Simulation summary

crystal	symmetry	system	theory	remark	highest Γ-point phonon frequency [cm-1]	measured
aluminum antimonide (AlSb)	-	-3.6% biaxial strain in the (001) plane	PET-MAD-S 1.6+D3(BJ) (machine-learned potential)	without LO-TO splitting	327	unstrained AlSb (F-43m): highest zone-centre phonon 319 cm⁻¹ (infrared reststrahlen reflectivity)
4H-ZnS	-	-1.6% biaxial strain in the (0001) plane	PET-OMat-S+D3(BJ) (machine-learned potential)	without LO-TO splitting	350	unstrained ZnS (F-43m): highest zone-centre phonon 277 cm⁻¹ (Raman scattering at room temperature)
lanthanum bismuth iron oxide (LaBiFe2O6)	R3	-	MACE-MPA-0 (machine-learned potential)	without LO-TO splitting	539	-
hafnium titanium sulfide (HfTiS4)	P2/m	-	rev-vdW-DF2	without LO-TO splitting	346	-
magnesium cadmium zinc selenide (MgCdZnSe3)	P3m1	-	PET-OMAD-S+D3(BJ) (machine-learned potential)	without LO-TO splitting	331	-
TaSSe	P3m1	-	optB88-vdW	without LO-TO splitting	344	-
K3Mo2O7Cl	P63/mmc	-	PBEsol	without LO-TO splitting	968	-
rhombohedral SbI3	R-3	+1% biaxial strain in the (0001) plane	PBE+D3(BJ)	without LO-TO splitting	162	unstrained SbI3 (R-3): highest zone-centre phonon 177 cm⁻¹ (powder, Au mode, dispersed in Nujol, infrared absorption)
SnSi6C	Cm	-	PET-OMat-S (machine-learned potential)	without LO-TO splitting	721	-
niobium sulfide (NbS2)	P-3m1	-	PBE+D3(BJ)	without LO-TO splitting	405	NbS2 (3-layer polytype, R3m): highest zone-centre phonon 450 cm⁻¹ (Raman spectroscopy)
RbN3	P4/mmm	-	PBEsol	without LO-TO splitting	2196	RbN3 (I4/mcm): highest zone-centre phonon 2008 cm⁻¹ (infrared)
intermetallic AuPd2	P-3m1	-	PBEsol	without LO-TO splitting	199	-
Ge2Si	I-4m2	-	r²SCAN	without LO-TO splitting	408	-
SnGePb6	Amm2	-	MACE-MPA-0 (machine-learned potential)	doubtful: it relaxed to a cell whose proportions differ from the given one's by over 8%; without LO-TO splitting	155	-
calcium titanium zirconium oxide (Ca2TiZrO6)	P4/mmm	-	SevenNet-0 (machine-learned potential)	without LO-TO splitting	849	-
WMoAl10	P312	-	PET-MAD-S 1.6 (machine-learned potential)	without LO-TO splitting	405	-
Hg2ZnS2Se	P3m1	-	r2SCAN+rVV10	without LO-TO splitting	297	-
praseodymium cobalt titanium oxide (Pr2CoTiO6)	Fm-3m	-	PET-OMat-S (machine-learned potential)	without LO-TO splitting	869	-
InGaP2	P3m1	-1.5% biaxial strain in the (0001) plane	r²SCAN	without LO-TO splitting	378	unstrained InGaP2 (alloy, F-43m): highest zone-centre phonon 372 cm⁻¹ (infrared transmission)
Ge5Si3	P3m1	-2.4% uniaxial strain along [0001]	Tersoff (force field)	without LO-TO splitting	507	-
In4PAs3	R3m	-	MACE-MPA-0 (machine-learned potential)	without LO-TO splitting	302	-
hexagonal NiTe	-	-	SevenNet-l3i5 (machine-learned potential)	without LO-TO splitting	228	-
intermetallic Ni2AgCu3	Pm	-	PET-OMat-S (machine-learned potential)	without LO-TO splitting	267	-
SiGe	P-6m2	+2.4% biaxial strain in the (10-10) plane	LDA	without LO-TO splitting	480	Si0.5Ge0.5 (diamond-type random alloy, Fd-3m): highest zone-centre phonon 490 cm⁻¹ (film, 300 K, Raman scattering)
Heusler FeCo2Ge	Fm-3m	-	r²SCAN	without LO-TO splitting	253	-
copper oxide (Cu2O)	Pn-3m	-	r²SCAN	without LO-TO splitting	653	highest zone-centre phonon 79 meV (Γ4- (Γ15-) mode)
Sn3Si5	P-43m	-1.2% uniaxial strain along [111]	PBEsol	without LO-TO splitting	433	-
intermetallic BaAlSn	P-6m2	-	PBEsol	without LO-TO splitting	309	-
PbCdSSe	R3m	at 1 GPa	PBEsol	without LO-TO splitting	208	-
BSb	-	two-dimensional structure	PBEsol	without LO-TO splitting	721	-
magnesium cadmium zinc oxide (MgCdZn2O4)	Amm2	+0.8% uniaxial strain along [010]	PET-OMat-S (machine-learned potential)	without LO-TO splitting	557	-
lanthanum yttrium nitride (LaY4N5)	R-3m	-	PBE	without LO-TO splitting	530	-